First-principles data

Formula; Symmetry; Functional; V/N [Å3/atom]; lab value
CsTlCu2O2; P-4m2; r2SCAN+U; 22; -
rhombohedral SbAsSe3; R3m, rhombohedral; r2SCAN+rVV10; 25; -
trigonal Mg2Ga2WO4(OH)2Se2; P3m1, trigonal; r2SCAN+rVV10; 12; -
cubic Y3Al3Cr2O12; Ia-3d, cubic; DFT-r2SCAN; 11; -
rhombohedral ordered GeTe0.75Se0.25; R-3m, rhombohedral; r2SCAN+rVV10; 27; -
rhombohedral ZnGaSbTe; R3m, rhombohedral; r2SCAN+rVV10; 28; -
Mg2AlB4O; R-3m; DFT-r2SCAN; 9; -
orthorhombic HoCo2CuB2; Cmmm, orthorhombic; DFT-r2SCAN; 11; -
Bi2OF4; R-3m; r2SCAN+rVV10; 16; -
BiSbSe3; P2/m; r2SCAN+rVV10; 28; -
orthorhombic BeF2; Cmc2_1, orthorhombic; r2SCAN+rVV10; 10; BeF2 (P6222): volume = 12.43 Å³/atom (diffraction)
rhombohedral Li6La4Se7; R-3m, rhombohedral; r2SCAN+rVV10; 23; -